Calculated properties

With DFT-HSE06, we obtain for CdHg2Zn2S5 [R3m] (at 8 GPa) a change in volume of -9.725 %. Calculations on pseudobrookite Sc2TiO5 with MACE-MPA-0 (machine-learned potential) (remark: without LO-TO splitting) yield a highest zone-center phonon frequency of 752 cm⁻¹. With AM05, we obtain for KFeSe2 [#15] (+0.75% (001) biaxial strain) a largest spin moment on one atom of 2.970 μB. Measurements on unstrained KFeSe2 (C2/c) find an ordered moment of 3 μB (for Fe, moment perpendicular to chain). Calculations on ordered Al0.5Ga0.5P0.25As0.75 [#216] with DFT-r2SCAN yield a bulk modulus of 78 GPa. Calculations on Ti2TaCu6 [#191] (at a pressure of 6 GPa) with DFT-PBEsol yield a volume of 12.6 Å³ per atom. With SevenNet-0 (machine-learned potential), we obtain for Fe4AuGeC2 [#187] a lowest optical phonon at the zone centre (negative if imaginary) of 49.22 cm⁻¹. With v2-sregTM, we obtain for UCo2Ni2In [#44] a density of states within about 0.4 eV of the Fermi level of 1.131 states/eV per atom. With SOGGA, we obtain for Ta5MoCo4 [#123] a density of states within about 0.2 eV of the Fermi level of 1.071 states/eV per atom. With DFT (LDA), we obtain for WPtCu [#107] a density of states within about 0.2 eV of the Fermi level of 0.488 states/eV per atom and a mean Fermi velocity of 4.496 10⁵ m/s. With DFT-HSE06, we obtain for ThRhP [F-43m] a formation energy of -1.28 eV per atom. With SevenNet-l3i5 (machine-learned potential), we obtain for ordered In0.5Ga0.5Se0.25Te0.75 [#160] (-3.6% (0001) biaxial strain) a volume of 26.7 Å³ per atom. Calculations on fcc Sb [Fm-3m] with DFT (LDA) yield a volume of 25.6 Å³ per atom. Measurements on Sb (Fm-3m) find a volume of 24.49 Å³/atom (diffraction). Calculations on wurtzite-stannite copper cadmium germanium sulfide [#31] with DFT-HSE06 yield a volume of 20.1 Å³ per atom. As measured, Cu2CdGeS4 (Pmn21) has a volume of 19.85 Å³/atom (diffraction). With PET-OMat-S+D3(BJ) (machine-learned potential), we obtain for ordered Rb0.5K0.5Br0.5I0.5 [#123] a formation energy of -1.86 eV per atom. With DFT (LDA), we obtain for IrPd3Ge2Si2 [#99] a computed band gap of 0.00 eV. Calculations on C5H4N2O2 [#11] (at a pressure of 1 GPa) with MS0 (remark: doubtful) yield a mean electron effective mass of 2.88 electron masses.